Computed values

Within r²SCAN, La2Pd15In2 (R-3m) is found to have a cell volume per atom of 17.7 Å^3/atom.

Na<sub>3</sub>Lu(PO<sub>4</sub>)<sub>2</sub> (Pnnm, no. 58) was studied in r2SCAN0, where its cell volume per atom equals 11.9 Å^3/atom.

Within r²SCAN, Mn<sub>5</sub>Al (C2/m, no. 12) is found to have a cell volume per atom of 14.4 Å^3/atom.

Sr2SnO4 (P42/ncm) was studied in HSE, where its cell volume per atom equals 14.8 Å^3/atom.

anti-CdI2-type Ti2O (P-3m1) was studied in r²SCAN, where its cell volume per atom equals 12.1 Å^3/atom.

Within r²SCAN, Ba<sub>2</sub>GdO<sub>4</sub> (I4/mmm, no. 139) is found to have a cell volume per atom of 18.5 Å^3/atom.

Within r2SCAN+U, SrNi2(AsO4)2 (R-3) is found to have a cell volume per atom of 12.1 Å^3/atom.

Within optB86b-vdW, Y<sub>8</sub>C<sub>3</sub>N (R-3m, no. 166) is found to have a cell volume per atom of 21.9 Å^3/atom.

Within r²SCAN, Sc<sub>3</sub>Cu<sub>4</sub>Ge<sub>4</sub> (Immm, no. 71) is found to have a cell volume per atom of 15.7 Å^3/atom.

Within HSE06+D3, HfSnO<sub>4</sub> (P2/c, no. 13) is found to have a cell volume per atom of 11.8 Å^3/atom.

Within r²SCAN, hR24-WB<sub>3</sub> is found to have a cell volume per atom of 9.1 Å^3/atom.

Within r2SCAN+rVV10, Mo<sub>5</sub>Cr<sub>11</sub> (Pm, no. 6) is found to have a cell volume per atom of 13.6 Å^3/atom.

Within r2SCAN+U, MnNbCl<sub>6</sub> (R-3, no. 148) is found to have a cell volume per atom of 23.8 Å^3/atom.

CuAlSnS4 (Imma) was studied in r²SCAN, where its cell volume per atom equals 19.0 Å^3/atom.

Within r²SCAN, antiperovskite Mn<sub>3</sub>NiN (Pm-3m, no. 221) is found to have a cell volume per atom of 11.7 Å^3/atom. In the lab, it shows a volume of 11.74 Å³/atom (diffraction).

Within r²SCAN, LaTaN<sub>3</sub> (C2/m, no. 12) is found to have a cell volume per atom of 14.8 Å^3/atom.